Calculated properties

Task: estimate the r2SCAN+rVV10 result for TlF [Cmcm].
Answer: energy of formation -1.83 eV/atom
When TlF (distorted NaCl) is measured, the formation enthalpy is -326 kJ/mol, or -1.69 eV/atom.

Task: estimate the r2SCAN+rVV10 result for hexagonal BaTiO3 [P63/mmc] (no spin).
Answer: calculated band gap 2.24 eV
In the lab, BaTiO3 (P4mm) shows a band gap of 3.23 eV.

Task: estimate the r2SCAN result for Li6CaCu [P4/mmm].
Answer: highest vibration at Γ, without the longitudinal shift 401 cm⁻¹, lowest optical vibration 55 cm⁻¹ and frequency of Ca in step with its own copies 87 cm⁻¹

Q: What does r2SCAN give for RbLuO2 [I-42d]?
A: The volume is 20.9 Å³/atom.
When RbLuO2 (R-3m) is measured, the volume is 15.98 Å³/atom (diffraction).

Q: What does r2SCAN+rVV10 give for NaTl2F3 [I4/mmm]?
A: The density is 7.42 g/cm³, the energy above competing phases is 63 meV/atom and the cohesive energy is 3.61 eV/atom.

Task: estimate the PBEsol result for YPt3P [P4mm].
Answer: ratio of the highest to the lowest resistivity by direction 1.20, phonon-limited resistivity at 300 K along the best direction 27.60 μΩ cm and resistivity at 300 K of a square wire 8 nm wide 41.1 μΩ cm

Task: estimate the r2SCAN+rVV10 result for CsBiO2 [Pma2].
Answer: net moment 0.00 μB/atom

Q: What does PBEsol, for the best-conducting or the mean polarisation give for Sr2Zn3 [Cmcm] (wavelength: 555, thickness: 10)?
A: The energy of the lowest plasmon for the best-conducting or the mean polarisation is 9.75 eV.